With GGA-PBEsol, we obtain for Al5GaN6 in P31m a calculated widest DOS gap near the Fermi level EF of 3.684 eV and a calculated HOMO-LUMO energy gap ΔEHL of 3.684 eV. With PW91, we obtain for AgCuS in Cmcm a calculated widest DOS gap near the Fermi level EF of 0.241 eV and a calculated HOMO-LUMO energy gap ΔEHL of 0.241 eV. When AgCuS (room-temperature orthorhombic (beta), Cmc21) is measured, the band gap is 0.9 eV (optical diffuse reflectance). With HSEsol, we obtain for substitutional In on the Cd site (site 2 of 3) in Mg3Cd3SeTe5 in P3m1 (dopant: In, 11.1%) a calculated widest DOS gap near the Fermi level EF of 1.190 eV and a calculated HOMO-LUMO energy gap ΔEHL of 0.000 eV. Calculations on substitutional Sn on the Ga site (site 3 of 3) in Ga5AlAs6 in Cm (dopant: Sn, 6.67%) with revTPSS yield a calculated widest DOS gap near the Fermi level EF of 0.318 eV and a calculated HOMO-LUMO energy gap ΔEHL of 0.000 eV. Calculations on substitutional Cd on the Tl site in Sr2TlAsI2 in P-6m2 (at a (0001) biaxial strain of +0.75% (ordered structure's axes), site fraction 1/4) with HSE yield a calculated widest DOS gap near the Fermi level EF of 0.940 eV and a calculated HOMO-LUMO energy gap ΔEHL of 0.000 eV. With HSE06@PBE, we obtain for Ta2O5 in Cmmm a calculated widest DOS gap near the Fermi level EF of 4.044 eV and a calculated HOMO-LUMO energy gap ΔEHL of 4.044 eV. When Ta2O5 (phase not stated) is measured, the band gap is 4.1 eV (approximate value). With AM05, we obtain for substitutional I on the S site in O3-type NaCrS2 (site fraction 1/14) a calculated widest DOS gap near the Fermi level EF of 0.761 eV and a calculated HOMO-LUMO energy gap ΔEHL of 0.000 eV. With B3LYP, we obtain for PbSnSeTe in R3m a calculated widest DOS gap near the Fermi level EF of 1.121 eV and a calculated HOMO-LUMO energy gap ΔEHL of 1.121 eV. With mBJ, we obtain for MgZnSn2O6 in R3 a calculated widest DOS gap near the Fermi level EF of 3.427 eV and a calculated HOMO-LUMO energy gap ΔEHL of 3.427 eV. Calculations on Bi substituting for Si (site 2 of 2) in HfZrSi2O8 in I-4m2 (1 in 6) with HSE06@PBE yield a calculated widest DOS gap near the Fermi level EF of 3.176 eV, a calculated HOMO-LUMO energy gap ΔEHL of 1.653 eV, a net magnetic moment of the simulation cell (spin only) of 1 μB and a largest single-site spin moment (m_max) of 0.187 μB. With GGA-PBEsol, we obtain for Y substituting for Ca in CaHF in F-43m (1 in 8) a calculated widest DOS gap near the Fermi level EF of 3.939 eV and a calculated HOMO-LUMO energy gap ΔEHL of 0.000 eV. Calculations on substitutional Sb on the Te site (site 1 of 2) in Al2TeSe in P3m1 (site fraction 1/8) with HSE yield a calculated widest DOS gap near the Fermi level EF of 0.992 eV and a calculated HOMO-LUMO energy gap ΔEHL of 0.000 eV. With GGA-PBE, we obtain for substitutional P on the O site in cubic antiperovskite Na3OCl (dopant: P, 12.5%) a calculated widest DOS gap near the Fermi level EF of 1.580 eV and a calculated HOMO-LUMO energy gap ΔEHL of 0.000 eV. Calculations on In2Ga2AlP5 in Cm with r2SCAN+D3(BJ) yield a calculated widest DOS gap near the Fermi level EF of 1.843 eV and a calculated HOMO-LUMO energy gap ΔEHL of 1.843 eV. With r²SCAN, we obtain for Se in C2 (+2% biaxial strain in the (11-20) plane) a calculated widest DOS gap near the Fermi level EF of 0.472 eV and a calculated HOMO-LUMO energy gap ΔEHL of 0.472 eV. In experiments on unstrained Se (P3121), the band gap is 1.74 eV. Calculations on substitutional Zn on the Al site in BAlP2 in P-4m2 (site fraction 1/8) with GGA-PBEsol yield a calculated widest DOS gap near the Fermi level EF of 0.352 eV and a calculated HOMO-LUMO energy gap ΔEHL of 0.000 eV.